DFT results

rhombohedral Mg3HgSe2Te2 (space group R3m) by PBEsol => volume 30.0 Å³/atom
orthorhombic CuSbTe2 (copper antimony ditelluride) (space group Pnma) by r2SCAN => volume 29.3 Å³/atom
h-BN-type magnesium oxide, ε_biax = -0.75% in the (11-20) plane by TPSSh => volume 11.0 Å³/atom [expt.: unstrained MgO (Fm-3m): volume = 9.34 Å³/atom (296 K, diffraction)]
orthorhombic CoPt3O6 (space group Cmmm) by MS1 (remark: not the ground state) => volume 11.2 Å³/atom
C15 HfNi2 (space group Fd-3m) by mBEEF => volume 13.2 Å³/atom [expt.: volume = 13.72 Å³/atom (diffraction)]
Lu4SnN2S (space group P-6m2) by HSE06 => volume 17.8 Å³/atom
tetragonal CuScSe2 (space group I-42d) by LDA => volume 23.2 Å³/atom
MoGaB4 (space group Immm) by PBEsol => volume 8.9 Å³/atom
tetragonal SrAgIn2Ge (space group I4mm) by PBEsol => volume 24.2 Å³/atom
hexagonal VNiSi (space group P63/mmc) by PBEsol => volume 11.7 Å³/atom
rhombohedral BAl4AsSb4 (space group R3m) by HSE06 => volume 26.3 Å³/atom
triclinic Zn2P2Se5S (space group P1) by rVV10 => volume 23.1 Å³/atom